## chalcopyrite-type ZnGeP2
WC results
hole effective mass mh* harmonically averaged over directions: 0.181 m0
measured: hole mass = 0.5 m_e (260 to 430 K, transport)

## Co1 Fe1 Si4 (R-3m), at a pressure of 10 GPa
PET-OMat-S (machine-learned potential) results
V/N: 12.4 Å^3/atom

## L12 Pt3Mn
PET-OMat-S (machine-learned potential) results
shear modulus (VRH average): 74.17 GPa
isotropic Young's modulus in the Voigt–Reuss–Hill (VRH) scheme: 196.8 GPa
elastic constant C11: 254.7 GPa
elastic constant C12: 156.4 GPa
elastic constant C44: 97.70 GPa
polycrystalline Poisson's ratio ν (Hill average): 0.327

## MgCd4Zn3O8 (Pm), +2.4% uniaxial strain along [001]
DFT-LDA results
CBM effective mass: 0.09 m0

## ordered Cs0.5Rb0.5H (P4/mmm)
DFT (PBE) results
V/N: 26.3 Å^3/atom

## AlB2-type ZrB2, -3.6% equibiaxial strain in (0001)
rSCAN results
N(E) within ~0.2 eV of EF: 0.089 states/eV per atom
elastic strain energy: 50.35 meV/atom
average in-plane normal stress (+ tensile, − compressive): -23.07 GPa

## As1 Ga1, +1.5% equibiaxial strain in (001)
DFT (PBEsol) results
V/N: 23.0 Å^3/atom
measured: unstrained As1 Ga1 (F-43m): volume = 22.59 Å³/atom (diffraction)

## Mg5HgSTe5 (Cm)
DFT (PBEsol) results
E_form: -0.78 eV per atom

## hexagonal close-packed Zr
DFT (PBEsol) results
B0: 99 GPa
measured: bulk modulus = 95.3 GPa (polycrystal, ultrasonic interferometry)

## ScInAlN3 (P3m1), +1% biaxial strain in the (0001) plane, other dimensions held
GW (G0W0 from PBE) results
calculated E_gap: 2.79 eV

## 2H-SnS2, -0.8% equibiaxial strain in (0001)
PBE0 results
calculated minimum direct band gap: 3.426 eV
measured: unstrained SnS2 (CdI2 type, P-3m1): smallest direct gap = 2.88 eV (single crystal, forbidden direct transitions, optical absorption)

## As1 Pt5 Tl1 (P4/mmm)
MACE-MPA-0 (machine-learned potential) results
V/N: 17.1 Å^3/atom

## spinel CdGa2O4 (Fd-3m)
DFT (PBEsol) results
lattice parameter along the a axis: 8.637 angstrom
crystal density: 6.513 g cm⁻³
average nearest-neighbor distance ⟨dNN⟩: 2.034 angstrom
d_min(Ga–first shell): 2.016 angstrom
distance from gallium to the furthest atom in its first coordination sphere: 2.016 angstrom
measured: a = 8.601 Å (diffraction), density = 6.62 g/cm³ (spinel, X-ray density)

## hexagonal diamond Si (P63/mmc), (0001)-plane biaxial strain: -2.25%, cell clamped out of plane
MACE-MPA-0 (machine-learned potential) results
lowest optical phonon frequency at Γ (imaginary shown as negative): 129.6 cm-1

## Cd5S2Se2Te (I-4m2)
PET-OMAD-S+D3(BJ) (machine-learned potential) results
V/N: 26.9 Å^3/atom

## Co2PtSi6 (Immm), -1.5% biaxial strain in the (100) plane
DFT (PBEsol) results
distance from silicon to the furthest atom in its first coordination sphere: 2.958 angstrom
out-of-plane strain normal to (100): 1.437 %